Computed values

demicheleite-(I) (bismuth thioiodide) | LDA | volume: 28.6 A^3/atom; vs expt.: volume 29.62 Å³/atom (diffraction)
RbIF (space group I4/mmm) | WC | volume: 28.8 A^3/atom
monoclinic molybdenum diphosphide (MoP₂) (space group C2/m) | r²SCAN | volume: 14.6 A^3/atom
rhombohedral NbVRu₃Si₂ (space group R3m) | GGA-PBEsol | volume: 14.3 A^3/atom
Hf6WSi (space group Pm-3) | BEEF-vdW | volume: 20.1 A^3/atom
triclinic gallium orthotantalate (GaTaO₄) (space group P1) | PET-MAD-S 1.6+D3(BJ) (machine-learned potential) | volume: 12.5 A^3/atom
monoclinic Fe₃CoPt₄ (space group C2/m) | PET-OMat-S (machine-learned potential) | volume: 13.0 A^3/atom
rhombohedral Al₆Si₅ (space group R-3c), +2% axial strain in the [0001] direction | LDA | volume: 18.9 A^3/atom
cubic krypton (Kr) (space group Im-3m), pressurized to 2 GPa | PET-OMat-S+D3(BJ) (machine-learned potential) | volume: 38.1 A^3/atom
monoclinic ordered GaAsSe₁.₅Te₁.₅ (space group P2/m), -1% axial strain in the [010] direction | HSE | volume: 26.1 A^3/atom
C9H8ClNO3 (space group P-1), at 1.5 GPa | PET-MAD-S 1.6+D3(BJ) (machine-learned potential) | volume: 9.5 A^3/atom; vs expt.: C9H8ClNO3 (P-1) at ambient pressure: volume 10.76 Å³/atom (120 K, diffraction)
LaTiCu2Ni2 (space group P-3m1) | r²SCAN | volume: 16.5 A^3/atom